CuZr2N2S2 [R3m]
functional: r2SCAN meta-GGA
ρ: 5.15 g/cm³
E_hull (compound itself excluded from the hull): 102 meV per atom
energy of cohesion: 5.79 eV per atom
N(EF): 0.40 per eV per atom

Ni3Sb [I4/mmm]
functional: r2SCAN meta-GGA
calculated bandgap: 0.00 eV

Cu3AsTe4 [Pmn21]
functional: r2SCAN meta-GGA
net spin moment: 0.00 μB per atom

Hf35Al12N25 [C2/m]
functional: r2SCAN meta-GGA
E_hull (compound itself excluded from the hull): 36 meV per atom
energy of cohesion: 6.80 eV per atom
N(EF): 0.24 per eV per atom

Eu2Pd6Si [R-3m], (10-11) surface
functional: r2SCAN meta-GGA
work function: 3.82 eV

ZnRhTe [P-3m1]
functional: r2SCAN+D4
ρ: 8.63 g/cm³
E_hull (compound itself excluded from the hull): 169 meV per atom
N(EF): 0.40 per eV per atom

NaNO3 [P21/m]
functional: r2SCAN+rVV10
cell volume per atom: 11.6 Å3/atom
measured: NaNO3 (R-3c): volume = 12.48 Å³/atom (293 K, diffraction)

Zn3Co [Pm-3m]
functional: r2SCAN+rVV10
E_form: -0.02 eV per atom